First-principles data

1. Fe3Ir [R-3m, no. 166]: HSE06 (remark: doubtful: it includes the strain energy of another functional's geometry) formation energy per atom -0.19 eV per atom
2. nickel(II) telluride (NiTe) [I4/m, no. 87], (100)-oriented surface, slab thickness = 9.0 Å: PBEsol vacuum work function 4.51 eV
3. K4GaBr5 [I4, no. 79], neutral bromine vacancy (V_{Br}) (6-fold site), calculated in a cell of 30 atoms: DD-RSH-CAM calculated largest eigenvalue gap in the neighborhood of the Fermi level 2.901 eV, calculated highest occupied to lowest unoccupied eigenvalue gap 2.488 eV, net spin magnetisation per cell 1 μ_B, maximum spin magnetic moment on a single atom 0.257 μ_B
4. WTiSi2C4 [P3m1, no. 156], tin incorporated on the silicon sublattice (Sn_{Si}) (site 2 of 2), 12.5% Sn-doped: HSE06 density of states N(E) averaged over approximately E_F ± 0.4 eV 0.203 states/eV per atom
5. HgZn2O3 [Fdd2, no. 43], gallium incorporated on the zinc sublattice (Ga_{Zn}) (site 1 of 3), 1 out of 8: r2SCAN ΔE_sub -1.18 eV
6. 2H-CuAlO2 [P63/mmc], P substituting for Cu, 1 in 8: r²SCAN+D3(BJ)-ATM ΔE_sub 1.09 eV
7. Pt3Cu [Cmmm, no. 65], neutral platinum on the copper site (Pt_{Cu}), calculated in a cell of 32 atoms: r2SCAN mean outward displacement of first-shell atoms from the defect site 0.029 Å, greatest distance moved by any host atom 0.043 Å
8. Ti2V2C3N [R-3m]: PBEsol density of states N(E) averaged over approximately E_F ± 0.2 eV 0.438 states/eV per atom, G_H 212.2 GPa, Hill-averaged Young's modulus 517.0 GPa, elastic constant C11 578.9 GPa, elastic constant C12 148.6 GPa, elastic constant C13 188.1 GPa; vs experimental value: Ti2V2C3N (alloy, Fm-3m): Young's modulus 450 GPa (sound velocity)
9. La2WMoC3 [Cm], B substituting for C (next to 1 Mo and 1 W), 16.7% B: r2SCAN cell length a 12.69 Å, b lattice parameter 3.457 Å, lattice parameter c 6.032 Å, average nearest-neighbor distance at the 2-coordinate dopant site 2.153 Å, volumetric strain based on volume per atom 2.021 %
10. Sr2FeAlO6 [P4/mmm, no. 123], germanium incorporated on the aluminum sublattice (Ge_{Al}), 1 out of 4: HSE12s maximum spin magnetic moment on a single atom 3.563 μ_B
11. SrNiCu2 [R3m], (11-20) surface, 10.3 Å film: r2SCAN density of states N(E) averaged over approximately E_F ± 0.2 eV 0.512 states/eV per atom
12. VCdI4, neutral Cd vacancy in a sheet, 36-atom cell, from the pure elements: WC (remark: doubtful: it includes the strain energy of another functional's geometry) E_f 0.99 eV